Computed values

r2SCAN meta-GGA predicts that trigonal In3NPAs (space group P3m1, No. 156) (remark: without LO-TO splitting) has a top zone-centre optical mode of 498 1/cm. DFT (PBE) predicts that orthorhombic NbHfO4 (space group Pmmn, No. 59) (remark: without LO-TO splitting) has a top zone-centre optical mode of 661 1/cm. DFT-LDA gives monoclinic Ta2ScYO8 (space group C2, No. 5) (remark: without LO-TO splitting) a top zone-centre optical mode of 817 1/cm. As measured, InP (F-43m) has a highest zone-centre phonon of 306.9 cm⁻¹ (zinc blende (B3), confocal micro-Raman). PET-OMat-S (machine-learned potential) predicts that InP (remark: without LO-TO splitting) has a top zone-centre optical mode of 284 1/cm. SevenNet-0 (machine-learned potential) predicts that monoclinic Mg2Sb2O7 (space group C2/m, No. 12) (remark: without LO-TO splitting) has a top zone-centre optical mode of 880 1/cm. EAM (force field) predicts that monoclinic Al4W9Ti3 (space group C2, No. 5) (remark: without LO-TO splitting) has a top zone-centre optical mode of 377 1/cm. DFT (PBEsol) predicts that tetragonal NbTaO5 (space group I4mm, No. 107) (remark: without LO-TO splitting) has a top zone-centre optical mode of 1023 1/cm. In the lab, Si0.5Ge0.5 (diamond-type random alloy, Fd-3m) shows a highest zone-centre phonon of 490 cm⁻¹ (film, 300 K, Raman scattering). GFN1-xTB (tight binding) predicts that zinc-blende SiGe (space group F-43m, No. 216) (+2% uniaxial strain along [111]) (remark: without LO-TO splitting) has a top zone-centre optical mode of 330 1/cm.